Simulation summary

* β-silicon nitride, (0001) in-plane biaxial strain of -1.2%: GFN1-xTB (tight binding) volume 11.1 Å³/atom; vs measured: unstrained Si3N4 (P63/m): volume = 10.39 Å³/atom (150 K, diffraction)
* W2MoO9 [P-3m1], -1.5% uniaxial strain along [0001]: r2SCAN strain energy E_s 1.984 meV per atom, σ (uniaxial, tension positive) -2.899 GPa
* RbKS₃ [Cmc2₁, no. 36], ε_[001] = -1.5%, uniaxial: PBEsol unit-cell edge length a 7.382 Å, b-axis length 10.05 Å, c 7.364 Å, calculated density 2.683 g/cm^3, average distance from each atom to its closest neighbor 2.530 Å, shortest K–neighbor distance in the first coordination shell 3.115 Å
* CoNi₃O₄ [P2/m, no. 10], ε_[100] = -1.5%, uniaxial: PET-OMat-S (machine-learned potential) volume 9.5 Å³/atom
* TaNbN2 [P-6m2]: PET-OMat-S (machine-learned potential) formation energy per atom -0.93 eV per atom
* MgMnSe₂ [P4̄m2, no. 115], under 1.5 GPa pressure: PBE unit-cell edge length a 4.134 Å, c 5.852 Å, calculated density 3.939 g/cm^3, average distance from each atom to its closest neighbor 2.517 Å, shortest Se–neighbor distance in the first coordination shell 2.501 Å, longest Se–neighbour distance in the first coordination sphere 2.564 Å
* ordered MgSe₀.₇₅S₀.₂₅ [P4̄3m, no. 215]: PBEsol calculated smallest valence-to-conduction band gap at the same k-point 2.617 eV
* MnSiO3 [R-3]: LDA+U (remark: doubtful) hole conductivity effective mass (directional harmonic mean) 1.803 m₀